DFT-PBEsol gives ordered SrGa₁.₅Al₂.₅ in P2, monoclinic (pressure: 3 GPa) a mean density of states in a window of roughly ±0.2 eV centred on EF of 0.233 states/eV per atom.

r2SCAN+rVV10 gives beta-AuSe (C2/m (form 1) before relaxation) a mean density of states in a window of roughly ±0.2 eV centred on EF of 0.161 states/eV per atom.

DFT-PBEsol gives Al2 Co2 Cu3 in R3m, rhombohedral (ε_biax = -1% in the (0001) plane) a mean density of states in a window of roughly ±0.2 eV centred on EF of 0.746 states/eV per atom, a degree of spin polarisation around EF of -48.96 %, a maximum site-projected spin moment of 1.620 μ_B, a strain-induced change in total energy of 2.504 meV per atom and an average in-plane stress (σxx + σyy)/2 (tensile > 0) of -3.350 GPa.

DFT-PBEsol predicts that ordered W₀.₂₅Mo₀.₇₅ in P4/mmm, tetragonal (ε_biax = +1.5% in the (001) plane) has a mean density of states in a window of roughly ±0.2 eV centred on EF of 0.572 states/eV per atom, a mean Fermi velocity ⟨vF⟩ of 4.769 10⁵ m/s, a strain-induced change in total energy of 11.35 meV per atom and an average in-plane stress (σxx + σyy)/2 (tensile > 0) of 7.830 GPa.

PBEsol+D3(BJ) predicts that Ag2 Cu1 In1 in P3m1, trigonal (pressure: 2.5 GPa) (remark: doubtful: the k-mesh, or the interpolation on it, may be too coarse) has a mean density of states in a window of roughly ±0.2 eV centred on EF of 0.252 states/eV per atom and a mean Fermi velocity ⟨vF⟩ of 10.48 10⁵ m/s.

revPBE+SOC gives ordered Sn₀.₅Ge₀.₅ in F-43m, cubic (pressure: 4 GPa) (remark: doubtful) a mean density of states in a window of roughly ±0.2 eV centred on EF of 0.018 states/eV per atom.

DFT-r2SCAN predicts that C1 Ru3 Sc1 in Pm-3m, cubic has a mean density of states in a window of roughly ±0.2 eV centred on EF of 0.554 states/eV per atom.

DFT-PBE gives Ni1 Pd1 Si1 in F-43m, cubic a mean density of states in a window of roughly ±0.2 eV centred on EF of 0.592 states/eV per atom and a mean Fermi velocity ⟨vF⟩ of 6.823 10⁵ m/s.

rSCAN gives hcp Au a mean density of states in a window of roughly ±0.2 eV centred on EF of 0.281 states/eV per atom and a mean Fermi velocity ⟨vF⟩ of 13.95 10⁵ m/s.

DFT-PBE gives Co1 Fe1 Ni2 in Pmm2, orthorhombic (uniaxial ε_[001] = +1%, ε⊥ = 0) a mean density of states in a window of roughly ±0.2 eV centred on EF of 1.031 states/eV per atom, a mean Fermi velocity ⟨vF⟩ of 2.627 10⁵ m/s, a degree of spin polarisation around EF of -70.31 %, a maximum site-projected spin moment of 2.792 μ_B, a strain-induced change in total energy of 1.097 meV per atom and a stress along the uniaxial loading direction (positive for tension) of 3.196 GPa.

DFT-r2SCAN predicts that Mn2Ir4HgGe in R-3m (+3% biaxial strain in the (0001) plane, other dimensions held) has a mean density of states in a window of roughly ±0.2 eV centred on EF of 0.500 states/eV per atom, a degree of spin polarisation around EF of 61.45 %, a maximum site-projected spin moment of 3.868 μ_B, a strain-induced change in total energy of 38.07 meV per atom and an average in-plane stress (σxx + σyy)/2 (tensile > 0) of 12.69 GPa.

PBE+D4 gives Cl1 Hg2 P1 in P3m1, trigonal (in the Cd₂PCl lattice) a mean density of states in a window of roughly ±0.2 eV centred on EF of 0.148 states/eV per atom.

LAK predicts that MoReS2Se2 in Cm (+1.6% biaxial strain in the (100) plane, other dimensions held) has a mean density of states in a window of roughly ±0.2 eV centred on EF of 0.436 states/eV per atom.

DFT-r2SCAN predicts that AgCu2In in R-3m (at 4.5 GPa) has a mean density of states in a window of roughly ±0.2 eV centred on EF of 0.254 states/eV per atom.

DFT-PBEsol predicts that CoPd in R-3m (at 1.5 GPa) has a mean density of states in a window of roughly ±0.2 eV centred on EF of 1.085 states/eV per atom, a mean Fermi velocity ⟨vF⟩ of 3.573 10⁵ m/s, a degree of spin polarisation around EF of -73.80 % and a maximum site-projected spin moment of 1.877 μ_B. In the lab, CoPd (alloy, Fm-3m) at ambient pressure shows an ordered moment of 2 μB (for Co, neutron diffuse scattering).

DFT-PBEsol predicts that ordered Co₂Hf₀.₅Zr₀.₅Si₂ in C2/m, monoclinic (-2.4% biaxial strain parallel to (001), zero out-of-plane strain) has a mean density of states in a window of roughly ±0.2 eV centred on EF of 0.490 states/eV per atom, a strain-induced change in total energy of 24.72 meV per atom and an average in-plane stress (σxx + σyy)/2 (tensile > 0) of -13.06 GPa.

revTPSS gives Bi1 Mn1 in P6₃/mmc, hexagonal a mean density of states in a window of roughly ±0.2 eV centred on EF of 0.439 states/eV per atom, a degree of spin polarisation around EF of 4.43 % and a maximum site-projected spin moment of 3.537 μ_B. When it is measured, the ordered moment is 3.8 μB (low-temperature phase (LTP), for Mn, low temperature, approximate, neutron scattering).

DFT-r2SCAN predicts that Ge4 Ni2 Pd1 Pt1 in Pm, monoclinic (-1% [001] uniaxial strain) has a mean density of states in a window of roughly ±0.2 eV centred on EF of 0.277 states/eV per atom.

r2SCAN+rVV10 gives C3 Ge1 Sn4 in P3m1, trigonal a mean density of states in a window of roughly ±0.2 eV centred on EF of 0.215 states/eV per atom.

DFT-PBEsol predicts that TaSiC2 in P63mc has a mean density of states in a window of roughly ±0.2 eV centred on EF of 0.347 states/eV per atom.

vdW-DF gives As1 Cu1 Ti1 in P6₃/mmc, hexagonal a mean density of states in a window of roughly ±0.2 eV centred on EF of 0.486 states/eV per atom.

WC predicts that hcp Ru (-3.6% biaxial strain parallel to (11-20), zero out-of-plane strain) has a mean density of states in a window of roughly ±0.2 eV centred on EF of 0.722 states/eV per atom, a mean Fermi velocity ⟨vF⟩ of 7.083 10⁵ m/s, a strain-induced change in total energy of 105.0 meV per atom and an average in-plane stress (σxx + σyy)/2 (tensile > 0) of -38.27 GPa.

WC gives Mo2 N1 in R-3m, rhombohedral a mean density of states in a window of roughly ±0.2 eV centred on EF of 0.559 states/eV per atom and a mean Fermi velocity ⟨vF⟩ of 4.171 10⁵ m/s.

PBE+D3 gives Ag3 Au1 Cu2 Sn2 in Pm, monoclinic a mean density of states in a window of roughly ±0.2 eV centred on EF of 0.264 states/eV per atom.

RPBE gives rock-salt CdTe a mean density of states in a window of roughly ±0.2 eV centred on EF of 0.434 states/eV per atom and a mean Fermi velocity ⟨vF⟩ of 5.054 10⁵ m/s.

PBE+D3 predicts that AuCu3-type LaBi₃ (remark: doubtful) has a mean density of states in a window of roughly ±0.2 eV centred on EF of 0.595 states/eV per atom and a mean Fermi velocity ⟨vF⟩ of 7.270 10⁵ m/s.

PBE+D3(BJ) gives ordered InP₀.₂₅As₀.₂₅Sb₀.₅ in R3m, rhombohedral (remark: doubtful) a mean density of states in a window of roughly ±0.2 eV centred on EF of 0.052 states/eV per atom.

DFT-r2SCAN predicts that Ge1 Mg1 N2 in P-6m2, hexagonal (remark: doubtful) has a mean density of states in a window of roughly ±0.2 eV centred on EF of 0.061 states/eV per atom.

DFT (LDA) predicts that rock-salt TiN in Fm-3m, cubic (+3% biaxial strain parallel to (001), zero out-of-plane strain) has a mean density of states in a window of roughly ±0.2 eV centred on EF of 0.422 states/eV per atom, a mean Fermi velocity ⟨vF⟩ of 7.033 10⁵ m/s, a strain-induced change in total energy of 38.68 meV per atom and an average in-plane stress (σxx + σyy)/2 (tensile > 0) of 20.58 GPa.

DFT (LDA) predicts that C2 Co1 Fe1 O6 in R-3, rhombohedral has a mean density of states in a window of roughly ±0.2 eV centred on EF of 0.866 states/eV per atom, a degree of spin polarisation around EF of -98.73 % and a maximum site-projected spin moment of 3.630 μ_B.

WC gives ordered W₀.₅Mo₀.₅ in Cmme, orthorhombic (ε_biax = -2% in the (010) plane) a mean density of states in a window of roughly ±0.2 eV centred on EF of 0.559 states/eV per atom and a mean Fermi velocity ⟨vF⟩ of 7.194 10⁵ m/s.

r2SCAN+D4 gives C1 Si1 in Pmma, orthorhombic a mean density of states in a window of roughly ±0.2 eV centred on EF of 0.187 states/eV per atom and a mean Fermi velocity ⟨vF⟩ of 8.592 10⁵ m/s.